First-principles data

Task: estimate the DFT-r2SCAN result for polar orthorhombic ZrO<sub>2</sub>.
Answer: volume 11.4 A^3/atom
Experimentally, ZrO2 (Pca21) has a volume of 11.28 Å³/atom (diffraction).

Q: What does DFT (LDA) give for Bi<sub>2</sub>SbSe<sub>3</sub> [P3m1, no. 156] (using the Bi<sub>2</sub>SbTe<sub>3</sub> cell parameters)?
A: The computed band gap E<sub>g</sub> is 0.00 eV.

Q: What does DFT-r2SCAN give for SbVO<sub>4</sub> [I-4m2, no. 119] (remark: not the ground state)?
A: The mean density of states in a window of roughly ±0.2 eV centred on E<sub>F</sub> is 0.181 states/eV per atom, the spin polarization P close to the Fermi level is 85.04 % and the maximum local spin moment is 1.484 μB.

Q: What does MACE-MPA-0 (machine-learned potential) give for ordered Cd<sub>0.5</sub>Zn<sub>0.5</sub>Te [R3m, no. 160] ((0001) biaxial strain, ε<sub>∥</sub> = -2.25%, ε<sub>⊥</sub> = 0)?
A: The strain energy E<sub>s</sub> is 10.14 meV/atom and the half-trace of the in-plane stress tensor (compression negative) is -2.290 GPa.

Task: estimate the PET-MAD-S 1.6 (machine-learned potential) result for Ta<sub>3</sub>Si<sub>3</sub>C<sub>4</sub>Ge<sub>2</sub> [P3m1, no. 156] (at a pressure of 20 GPa).
Answer: volume 13.0 A^3/atom

Task: estimate the LAK result for CaZnO<sub>2</sub> [R-3m, no. 166].
Answer: average electron effective mass 0.33 m₀

Q: What does PBE+D3(BJ) give for ordered HfS<sub>1.5</sub>Se<sub>0.5</sub> [P3m1, no. 156]?
A: The bulk modulus B<sub>0</sub> is 39 GPa.

Task: estimate the DFT-PBE result for hexagonal Ni<sub>2</sub>In.
Answer: a 4.310 angstrom, c lattice constant 5.249 angstrom, ρ<sub>calc</sub> 9.132 g/cm³, average nearest-neighbor distance ⟨d<sub>NN</sub>⟩ 2.534 angstrom, minimum first-shell distance around In 2.488 angstrom and maximum first-shell bond length around indium 2.813 angstrom
Measurements on Ni2In (P63/mmc) find a = 4.265, c = 5.163 Å (diffraction).

Q: What does DFT-PBE give for CuNiTi<sub>2</sub>O<sub>6</sub> [R3, no. 146]?
A: The heat of formation is -2.03 eV/atom.

Task: estimate the DFT-PBEsol result for Ba2Si3 [Imm2] (on the lattice of Ba2Ge3).
Answer: average nearest-neighbor distance ⟨d<sub>NN</sub>⟩ 2.784 angstrom and d<sub>avg</sub> (Si site to first-shell neighbours) 2.386 angstrom

Q: What does DFT-PBE give for PtNi3Si4 [P21] (+3% uniaxial strain along [001])?
A: The mean density of states in a window of roughly ±0.4 eV centred on E<sub>F</sub> is 0.293 states/eV per atom and the uniaxial normal stress (compression negative) is 3.177 GPa.

Task: estimate the HSE06@PBE result for LaY<sub>2</sub>LuO<sub>6</sub> [P3m1, no. 156] (+4.5% [0001] uniaxial strain).
Answer: computed E<sub>g</sub>^dir 5.968 eV

Task: estimate the DFT-r2SCAN result for SrPd<sub>2</sub>As<sub>2</sub> [I4/mmm, no. 139] (+2% (001) biaxial strain) (remark: doubtful: the k-mesh, or the interpolation on it, may be too coarse).
Answer: mean density of states in a window of roughly ±0.2 eV centred on E<sub>F</sub> 0.389 states/eV per atom

Q: What does PET-MAD-S 1.6 (machine-learned potential) give for SbGa5P3As3 [P3m1] (at 4.5 GPa)?
A: The volume is 21.7 A^3/atom.

Q: What does MACE-MPA-0+D3(BJ) (machine-learned potential) give for MgZn<sub>5</sub>O<sub>6</sub> [P3m1, no. 156] ((10-10) biaxial strain, ε<sub>∥</sub> = +1.6%, ε<sub>⊥</sub> = 0)?
A: The strain energy E<sub>s</sub> is 5.629 meV/atom and the half-trace of the in-plane stress tensor (compression negative) is 4.478 GPa.

Q: What does DFT-PBE give for SrAl<sub>2</sub>TiO<sub>6</sub> [P4/mmm, no. 123]?
A: The volume is 10.2 A^3/atom.

Q: What does DFT (LDA) give for t-HfO<sub>2</sub> (at a pressure of 12 GPa)?
A: The a is 3.481 angstrom, the c lattice constant is 4.968 angstrom, the ρ<sub>calc</sub> is 11.61 g/cm³, the average nearest-neighbor distance ⟨d<sub>NN</sub>⟩ is 2.048 angstrom, the minimum first-shell distance around O is 2.048 angstrom and the maximum first-shell bond length around oxygen is 2.484 angstrom.
When HfO2 (phase not stated) at ambient pressure is measured, the density is 10.2 g/cm³.

Q: What does DFT-PBEsol give for PbSe [F-43m, no. 216] (remark: doubtful: the cell is unstable against strain in DFT)?
A: The stiffness matrix element C11 is 35.94 GPa, the stiffness matrix element C12 is 33.68 GPa and the stiffness matrix element C44 is -7.66 GPa.

Task: estimate the DFT-PBEsol result for MoFeP [Pnma, no. 62] (+0.5% [001] uniaxial strain).
Answer: a 5.837 angstrom, length of lattice vector b 3.631 angstrom, c lattice constant 6.693 angstrom, ρ<sub>calc</sub> 8.559 g/cm³, average nearest-neighbor distance ⟨d<sub>NN</sub>⟩ 2.274 angstrom and minimum first-shell distance around P 2.199 angstrom

Q: What does SevenNet-l3i5 (machine-learned potential) give for Ru<sub>6</sub>GaSn [P-6m2, no. 187]?
A: The heat of formation is 0.10 eV/atom.

Task: estimate the DFT-PBE result for CoAu<sub>2</sub>Cu<sub>3</sub> [P2/m, no. 10] ((001) biaxial strain, ε<sub>∥</sub> = +1%, ε<sub>⊥</sub> = 0).
Answer: average nearest-neighbor distance ⟨d<sub>NN</sub>⟩ 2.628 angstrom, minimum first-shell distance around Cu 2.591 angstrom and maximum first-shell bond length around copper 2.768 angstrom

Task: estimate the DFT-PBEsol result for FeCoPdNi [Pmmm, no. 47] (-3% strain along the [100] axis, no transverse cell relaxation).
Answer: mean density of states in a window of roughly ±0.2 eV centred on E<sub>F</sub> 0.673 states/eV per atom, spin polarization P close to the Fermi level -56.91 %, maximum local spin moment 2.794 μB and uniaxial normal stress (compression negative) -9.087 GPa

Task: estimate the PBEsol+D3(BJ) result for In3Ga2AlSb6 [P3m1] (P3m1 order with 25% unlike pairs) (remark: doubtful: it includes the strain energy of another functional's geometry).
Answer: E<sub>rel</sub> (reference: P3m1 ordering, 0% unlike pairs) 1.223 meV/atom

Task: estimate the rev-vdW-DF2 result for SnPb4SeTe4 [R3m].
Answer: heat of formation -0.41 eV/atom

Task: estimate the PET-OMat-S+D3(BJ) (machine-learned potential) result for CsInCl<sub>4</sub> [P4<sub>2</sub>/nmc, no. 137].
Answer: volume 37.8 A^3/atom

Q: What does DFT-PBE give for Na<sub>3</sub>CuCl<sub>4</sub> [P-43m, no. 215]?
A: The bulk modulus B<sub>0</sub> is 22 GPa.

Task: estimate the PET-MAD-S 1.6 (machine-learned potential) result for hexagonal-diamond Ge [P6<sub>3</sub>/mmc, no. 194].
Answer: stiffness matrix element C44 31.07 GPa, ν<sub>H</sub> 0.235, hardness (Vickers, empirical estimate) 5.782 GPa, polycrystalline longitudinal elastic wave velocity v<sub>l</sub> 4.596 km/s, S-wave velocity of the polycrystalline material 2.704 km/s and θ<sub>D</sub> from the mean sound velocity 313.6 K
Experiment gives Ge (Fd-3m) a Poisson's ratio of 0.28, a longitudinal speed of sound of 5.41 km/s and a transverse speed of sound of 3.1 km/s (293 K). Experiment gives Ge (diamond, Fd-3m) a Knoop hardness of 780 kgf/mm² (300 K) and a Debye temperature of 370 K.

Q: What does DFT-PBEsol give for LiInW<sub>2</sub>O<sub>8</sub> [C2/c, no. 15]?
A: The volume is 11.5 A^3/atom.
Experiment gives LiInW2O8 (C2/c) a volume of 11.47 Å³/atom (293 K, diffraction).

Task: estimate the PET-OMat-S (machine-learned potential) result for AuCuIn8 [C222].
Answer: wavenumber of the lowest-lying optical phonon at the Brillouin zone centre (negative if imaginary) 31.49 cm⁻¹

Q: What does PW91 give for AlB<sub>5</sub>As<sub>6</sub> [Amm2, no. 38] (remark: doubtful)?
A: The mean density of states in a window of roughly ±0.4 eV centred on E<sub>F</sub> is 0.070 states/eV per atom.

Task: estimate the DFT-PBEsol result for ScCrFeCoO<sub>6</sub> [R3, no. 146] (shear strain of +1.5% between the [1-100] and [0001] directions).
Answer: maximum local spin moment 3.632 μB, strain energy E<sub>s</sub> 0.717 meV/atom and shear stress 1.542 GPa

Q: What does DFT-PBE give for Ni<sub>8</sub>CAs [P4/mmm, no. 123]?
A: The computed band gap E<sub>g</sub> is 0.00 eV.